First-principles data

formula  symmetry  system  functional  remark  result  measured
NbPS  Immm  Pᵢ×, relative to the pure elements, supercell of 30 atoms  AM05  doubtful: it includes the strain energy of another functional's geometry  energy of formation 2.9 eV  -
CoWP  Pnma  (010) surface, film thickness 5.6 Å  DFT (PBEsol)  -  vacuum work function 4.9 eV  -
MgCd₂Zn₃O₆  C2  -  PBE+D3(BJ)  -  isotropic aggregate V_S 2.218 km s⁻¹; Θ_D (elastic) 313.9 K  -
Ti₂InC MAX phase  -  Cᵢ×, relative to the pure elements, supercell of 32 atoms  DFT (PBE)  doubtful: it includes the strain energy of another functional's geometry  energy of formation 2.9 eV  -
B1 InN  -  (110) surface, film thickness 8.3 Å  DFT (LDA)  doubtful: it includes the strain energy of another functional's geometry  surface energy per unit area 1.8 J/m²  -
WO₃  P4/nmm  -  DFT (PBE)  -  cell volume per atom 14 Å³/atom  volume 13.83 Å³/atom (diffraction)
ordered In₀.₅Al₀.₅P  R3m  (112̄0) surface, film thickness 4.0 Å  DFT (PBE)  -  IP 5.7 eV  -
Li₄SO₃  P3m1  -  DFT (PBEsol)  -  ΔE_f -1.3 eV atom⁻¹  -
YNiAl  P6̄2m  Ni_{Al}×, 27-atom host supercell  DFT (r2SCAN)  -  near-Fermi-level density of states (DOS, window half-width ≈ 0.4 eV) 0.690 states/eV per atom  -
Hf2ZrS3Se3  P3m1  Nb substituting for Hf (site 2 of 2), 12.5% Nb  hybrid DFT (HSE06)  -  calculated maximum gap around the Fermi energy 0.306 eV; calculated occupied-unoccupied gap 0.000 eV; total magnetic moment per cell 1 Bohr magnetons; highest spin magnetic moment among all atomic sites 0.683 Bohr magnetons  -
YRuBi  F4̄3m  Bi_{Ru}×, relative to the pure elements, supercell of 24 atoms  DFT (PBE)  -  energy of formation -0.6 eV  -
YAg2Au2In  Imm2  -  SCAN  doubtful: it includes the strain energy of another functional's geometry  E_mix (ref. YAg₄In and YAu₄In, both F4̄3m) -43.56 meV per atom  -
ordered Cd₀.₅Zn₀.₅Se  P3m1  (112̄0) surface, film thickness 4.1 Å  rev-vdW-DF2  -  IP 6.1 eV  -
CuAl₂S₄  -  Vac_{Al}× (4-fold site) in a sheet, relative to the pure elements, supercell of 28 atoms  PET-OMat-S (machine-learned potential)  -  energy of formation 3.0 eV  -
L10 AuCu  -  (110) surface, film thickness 12.0 Å  DFT (PBE)  -  vacuum work function 4.7 eV  -
ZnGeN₂  R3m  (112̄0) surface, film thickness 6.4 Å  DFT (LDA)  doubtful: it includes the strain energy of another functional's geometry  surface energy per unit area 1.5 J/m²  -
Sb2SeTe2  R3m  sheet, 1 layer  r2SCAN+rVV10  doubtful  E_vac − E_CBM 4.1 eV  -
TaW₆  C2/m  -  DFT (PBEsol)  -  cell volume per atom 16 Å³/atom  -
FeSbO4  I41md  (110) surface, 4.7 Å film  DFT (PBE)  -  magnetization M 0.8 μ_B/atom  -
InAl4P3As2  R3m  neutral Al vacancy (site 1 of 4), 40-atom cell  DFT (r2SCAN)  doubtful: the moment doesn't fit the electron count, so bands are partly filled on this k-mesh  total magnetic moment per cell 1.224 Bohr magnetons; highest spin magnetic moment among all atomic sites 0.156 Bohr magnetons  -
Pb₂HfTiO₆  I4mm  -  PW91  doubtful: it includes the strain energy of another functional's geometry  E_mix (ref. PbTiO₃ and PbHfO₃, both P4mm) 14.84 meV per atom  -
ordered CoGe₀.₅Si₀.₅  P2₁  (001) surface, film thickness 9.1 Å  DFT (PBEsol)  doubtful: it includes the strain energy of another functional's geometry  surface energy per unit area 2.2 J/m²  -
CoPd  -  (100)-cut slab, ~8 Å thick ({110} of the parent cubic lattice)  DFT (r2SCAN)  -  vacuum work function 4.4 eV  -
In₂GaAl₉N₁₂  P31m  -  PET-MAD-S 1.6 (machine-learned potential)  -  bulk modulus B 187 GPa  -